Computed values

According to r²SCAN+U, rhombohedral Mg4Ni6Ge2AsO16 (R-3m) has a bulk modulus B0 of 170 GPa.

At the r2SCAN level, rhombohedral ScAlF6 (R-3) shows a bulk modulus B0 of 22 GPa.

According to r2SCAN, monoclinic Sr2Al (C2/m) has a bulk modulus B0 of 19 GPa.

According to r2SCAN, tetragonal CaDy3Ni6P6O2 (P4mm) has a bulk modulus B0 of 126 GPa.

According to r²SCAN+U, Ni4TaNb3Sb4O24 (P2) has a bulk modulus B0 of 197 GPa.

According to r²SCAN+U, triclinic Hf3V4O16 (P-1) has a bulk modulus B0 of 67 GPa.

According to r2SCAN, orthorhombic Zr3AlN (Cmcm) has a bulk modulus B0 of 146 GPa.

At the r2SCAN level, rhombohedral BeSiN2 (R3m) shows a bulk modulus B0 of 224 GPa.

According to r²SCAN+U, orthorhombic PbV2O5 (Pmmn) has a bulk modulus B0 of 61 GPa.

At the r2SCAN level, monoclinic GdIr3O6 (C2/m) shows a bulk modulus B0 of 150 GPa.

At the r2SCAN level, cubic LiScIrSb (F-43m) shows a bulk modulus B0 of 131 GPa.

According to r²SCAN+rVV10, WC-type TaAs has a bulk modulus B0 of 189 GPa.

According to r²SCAN+U, CaCu7O8 (P42/m) has a bulk modulus B0 of 165 GPa.

At the r2SCAN level, cubic Sc3Zn3O (Fd-3m) shows a bulk modulus B0 of 111 GPa.

At the r2SCAN level, monoclinic Se2S (P2_1/c) shows a bulk modulus B0 of 12 GPa.

According to r2SCAN, rhombohedral Sr2AgInAsPH2 (R3m) has a bulk modulus B0 of 47 GPa.

According to PBEsol, ScFeCo4Al2 (I41/amd) has a bulk modulus B0 of 183 GPa.

At the r2SCAN level, orthorhombic Ho4CSe3 (Cmmm) shows a bulk modulus B0 of 93 GPa.

According to r2SCAN, rhombohedral NaBO2 (R-3c) has a bulk modulus B0 of 54 GPa.

According to r²SCAN+rVV10, monoclinic La16As2O16Te3Se2 (C2/m) has a bulk modulus B0 of 89 GPa.

According to r²SCAN+rVV10, monoclinic NiPtS2Cl2 (P2/m) has a bulk modulus B0 of 36 GPa.

At the r2SCAN level, monoclinic PbTa2O6 (C2/c) shows a bulk modulus B0 of 119 GPa.

According to r2SCAN, trigonal BaC3F (P-3m1) has a bulk modulus B0 of 118 GPa.

According to r2SCAN, orthorhombic NiPt6I14 (Cmce) has a bulk modulus B0 of 8 GPa.

At the r2SCAN level, monoclinic ordered Sn0.5Ge0.5Te0.5Se0.5 (Cm) shows a bulk modulus B0 of 29 GPa.

At the r²SCAN+U level, tetragonal MoO(OH) (I4/m) shows a bulk modulus B0 of 58 GPa.

At the r²SCAN+rVV10 level, rhombohedral GeSe (R-3m) shows a bulk modulus B0 of 32 GPa. As measured, GeSe (Pnma) has a bulk modulus of 37.9 GPa.

At the r2SCAN level, orthorhombic La3CuAs2Te2 (Fdd2) shows a bulk modulus B0 of 57 GPa.

According to r²SCAN+rVV10, orthorhombic NaGaTe3 (Pnma) has a bulk modulus B0 of 23 GPa.

According to r2SCAN, triclinic Mn3ScO6 (P1) has a bulk modulus B0 of 187 GPa.

At the r2SCAN level, rhombohedral Sc20Zr7N26 (R-3m) shows a bulk modulus B0 of 218 GPa.

According to r2SCAN, orthorhombic ordered CuSiAs1.5P0.5 (Cmm2) has a bulk modulus B0 of 88 GPa.